Calculated properties

InTcPu2 (space group P4/mmm)
functional: r2SCAN
mean atomic volume: 22.8 Å³/atom

Ga2NiMg (space group Cmcm)
functional: r2SCAN
mean atomic volume: 15.2 Å³/atom

Zn8Ca3Sr (space group R3m)
functional: r2SCAN
mean atomic volume: 20.3 Å³/atom

SnKCsS3 (space group C2/m)
functional: r2SCAN+rVV10
mean atomic volume: 32.4 Å³/atom

AlCuAg2F6 (space group C2/m)
functional: r2SCAN
mean atomic volume: 13.1 Å³/atom

TiAg2GeO5 (space group Cmc21)
functional: r2SCAN
mean atomic volume: 12.5 Å³/atom

Ca3Ni3Ga8 (space group Immm)
functional: r2SCAN
mean atomic volume: 17.5 Å³/atom

Li5InO4 (space group P2/m)
functional: r2SCAN
mean atomic volume: 9.1 Å³/atom

Sr2Ni2Zn15 (space group R-3m)
functional: r2SCAN
mean atomic volume: 16.0 Å³/atom

Al2CoNb6 (space group P-62m)
functional: r2SCAN
mean atomic volume: 16.9 Å³/atom

Al4NiGdGe2 (space group R-3m)
functional: r2SCAN
mean atomic volume: 18.6 Å³/atom

Ag3Au2Zn (space group Cmmm)
functional: r2SCAN
mean atomic volume: 16.8 Å³/atom

Rh3Li5O8 (space group P-1)
functional: r2SCAN
mean atomic volume: 9.1 Å³/atom

FeTcHfSb (space group F-43m)
functional: r2SCAN
mean atomic volume: 15.7 Å³/atom

La2Ag4Zn3Al (space group P-4m2)
functional: r2SCAN
mean atomic volume: 21.1 Å³/atom

UCuNaTe3 (space group Cmcm)
functional: r2SCAN+rVV10
mean atomic volume: 29.1 Å³/atom

Ag3Te2 (space group Ibam)
functional: r2SCAN
mean atomic volume: 24.1 Å³/atom

WNiSr2O6 (space group I4/m)
functional: r2SCAN+U
mean atomic volume: 12.3 Å³/atom
experimental value: volume = 12.22 Å³/atom (diffraction)

Pu2ThSe3 (space group C2/m)
functional: r2SCAN+rVV10
mean atomic volume: 25.3 Å³/atom

OsFr3H7 (space group Fmm2)
functional: r2SCAN
mean atomic volume: 18.9 Å³/atom

SnK2P2O7 (space group P21/c)
functional: r2SCAN
mean atomic volume: 16.0 Å³/atom

Sr2ClF3 (space group P-3m1)
functional: r2SCAN
mean atomic volume: 17.5 Å³/atom

RuTh6Te2 (space group P-62m)
functional: r2SCAN+rVV10
mean atomic volume: 28.5 Å³/atom

BaInAsO (space group Pmc21)
functional: r2SCAN+rVV10
mean atomic volume: 27.8 Å³/atom